First-principles data

| Formula | Space group | Case | Functional | Remark | Result | lab value |
|---|---|---|---|---|---|---|
| HfMo$_{5}$ | P4/mmm | - | BEEF-vdW | - | V/N 16.7 Å³/atom | - |
| PdAgO$_{2}$ | Pmmm | - | LAK | - | average DOS within approximately ±0.2 eV of the Fermi level 0.414 states/eV per atom; mean carrier speed at the Fermi energy 3.268 10⁵ m/s | - |
| Sr$_{3}$InO | Pm$\bar{3}$m | biaxial ε$_{∥}$ = -2%, (001) plane | HSE03 | - | lowest ω$_{opt}$(Γ) (< 0 if imaginary) 78.92 cm⁻¹ | - |
| Cd$_{3}$HgS$_{3}$Se | Amm2 | - | r2SCAN | - | electron effective mass 0.10 m_e | - |
| MgZr$_{3}$ | Pmmn | - | r2SCAN | - | average DOS within approximately ±0.2 eV of the Fermi level 0.905 states/eV per atom | - |
| Ru$_{2}$GeZn | P4/mmm | - | SCAN+rVV10 | - | average DOS within approximately ±0.2 eV of the Fermi level 0.947 states/eV per atom; mean carrier speed at the Fermi energy 3.865 10⁵ m/s | - |
| Fe$_{2}$CrCSn | P4/mmm | uniaxial strain ∥ [001]: -1.5% | r2SCAN+rVV10 | - | net spin moment 1.27 μB per atom | - |
| stannite Cu$_{2}$HgGeS$_{4}$ | I$\bar{4}$2m | - | PBEsol+D3(BJ) | - | V/N 19.1 Å³/atom | volume 19.84 Å³/atom (diffraction) |
| cubic perovskite CsCdCl$_{3}$ | - | - | MN12-SX | - | computed band gap 3.42 eV | CsCdCl3 (P63/mmc): optical gap 4.75 eV (optical absorption) |
| HfZrGa | P4/nmm | - | r2SCAN | - | density ρ 9.202 g/cm³; mean nearest-neighbour distance 2.837 Å; unit cell dimension a 4.026 Å; lattice constant c 7.559 Å; average Ga-site bond length (9 nearest neighbors) 2.893 Å | - |
| FeRhSi$_{2}$ | P4/mmm | - | HSE06 | - | polycrystalline transverse sound velocity 2.321 km/s; Debye temperature from elastic wave velocities 343.2 K | - |
| AlGaN$_{2}$ | R3m | - | PBEsol | without LO-TO splitting | highest-frequency Γ mode without LO–TO splitting 777 cm⁻¹ | - |
| Ba2Cu2STeSe | Cm, No. 8 | - | PBEsol | - | polycrystalline transverse sound velocity 1.983 km/s; Debye temperature from elastic wave velocities 225.6 K | - |
| CdHg3ZnS5 | R3m | - | PET-OMat-S (machine-learned potential) | - | C44 16.29 GPa; Poisson's ratio (Hill) 0.347; longitudinal acoustic velocity (polycrystalline average) 3.534 km/s; polycrystalline transverse sound velocity 1.711 km/s; Debye temperature from elastic wave velocities 194.7 K | - |
| Y$_{8}$Si$_{5}$C | I$\bar{4}$ | - | PBEsol | - | average DOS within approximately ±0.4 eV of the Fermi level 0.425 states/eV per atom | - |
| orthorhombic ZnGeN2 | Pna21 | -2% uniaxial strain along [100] | PBEsol | without LO-TO splitting | highest-frequency Γ mode without LO–TO splitting 767 cm⁻¹ | unstrained ZnGeN2 (Pna21): highest zone-centre phonon 785.9 cm⁻¹ (single crystal, polarized micro-Raman) |
| MgCd$_{4}$S$_{2}$Se$_{3}$ | R3m | uniaxial strain ∥ [0001]: -1.5% | r2SCAN+rVV10 | - | computed band gap 1.37 eV | - |
| Ca$_{2}$Si$_{3}$O$_{8}$ | C2/m | - | PBEsol | - | electron effective mass 0.48 m_e | - |
| MoW$_{2}$H$_{3}$ | Cmcm | - | PBEsol | - | longitudinal acoustic velocity (polycrystalline average) 5.962 km/s; polycrystalline transverse sound velocity 3.374 km/s; Debye temperature from elastic wave velocities 543.9 K | - |
| IrPt$_{2}$Sn | P4/mmm | - | PBEsol | without LO-TO splitting | highest-frequency Γ mode without LO–TO splitting 191 cm⁻¹ | - |
| TiVGeSi$_{3}$ | C2 | - | r2SCAN | - | average DOS within approximately ±0.2 eV of the Fermi level 0.315 states/eV per atom; intraband plasma frequency ω$_{p}$ (isotropic average) 3.897 eV; product of resistivity and electron mean free path, averaged over directions 19.05 10⁻¹⁶ Ω m² | - |
| wolframite InTaO$_{4}$ | P2/c | biaxial ε$_{∥}$ = -0.5%, (001) plane | HSE06 | - | unit cell dimension a 4.813 Å; b-axis lattice constant 5.769 Å; lattice constant c 5.186 Å; density ρ 8.299 g/cm³; mean nearest-neighbour distance 1.958 Å; shortest In nearest-neighbour distance 2.124 Å | InTaO4 (wolframite, P2/c): a = 4.826, b = 5.775, c = 5.155 Å (powder XRD, on the paper's own axes) |
| HgZn$_{3}$Se$_{2}$Te$_{2}$ | R3m | uniaxial strain ∥ [1$\bar{1}$00]: +2% | Stillinger-Weber (force field) | - | V/N 26.8 Å³/atom | - |
| WO$_{3}$ | P$\bar{4}$2$_{1}$m | (001)-plane biaxial strain: +1.5%, cell clamped out of plane | MACE-MPA-0 (machine-learned potential) | - | lowest ω$_{opt}$(Γ) (< 0 if imaginary) 47.02 cm⁻¹ | - |
| GaRh$_{3}$ | I4/mmm | - | r2SCAN | - | basal-plane ρλ 19.93 10⁻¹⁶ Ω m²; ρλ along the c-axis 21.64 10⁻¹⁶ Ω m² | - |
| ScPO$_{4}$ | Cmmm | keeping the ScSbO$_{4}$ lattice | QSGW | - | computed minimum direct band gap 2.933 eV | - |
| BeZn$_{2}$S$_{3}$ | Imm2 | - | LDA | doubtful | electron effective mass 0.42 m_e | - |
| LaAl$_{2}$Sb | P4/mmm | - | HSE06 | - | lowest ω$_{opt}$(Γ) (< 0 if imaginary) -35.84 cm⁻¹ | - |
| Sn$_{4}$S$_{7}$Se | R3m | at p = 1.5 GPa | HSE06 | - | computed band gap 1.76 eV | - |
| MoPd$_{2}$ | Immm | keeping the TiPd$_{2}$ lattice | HISS | - | average DOS within approximately ±0.2 eV of the Fermi level 0.531 states/eV per atom; mean carrier speed at the Fermi energy 4.982 10⁵ m/s | - |
| Lu2S3 | Pnma | on the lattice of Sb2S3 | HSE06+D3(BJ) | - | lowest ω$_{opt}$(Γ) (< 0 if imaginary) 26.11 cm⁻¹ | - |
| MgHgZnSe$_{3}$ | Pmm2 | - | r2SCAN | - | formation energy from the elements -0.84 eV/atom | - |